Simulation summary

Crystal; Space group; Method; Average volume per atom [Å³ per atom]; measured
tetragonal InPS4; I-4, No. 82; rVV10; 24.7; volume 23.87 Å³/atom (diffraction)
rock-salt TmAs; Fm-3m; BLYP; 24.7; volume 23.28 Å³/atom (diffraction)
scacchite (MnCl2); R-3m; revTPSS; 28.8; -
D022 TaPd3; I4/mmm; BLYP; 16.3; volume 15.01 Å³/atom (diffraction)
cubic PbPd3; Pm-3m, No. 221; r2SCAN+D3; 16.6; volume 16.16 Å³/atom (diffraction)
tetradymite-type Sb2Te2Se; -; r2SCAN+rVV10; 31.1; volume 30.32 Å³/atom (302 K, diffraction)
cubic BeTe; F-43m, No. 216; r2SCAN; 22.8; -
CaAl4O7; C2/c; r2SCAN+D3; 12.3; volume 12.43 Å³/atom (diffraction)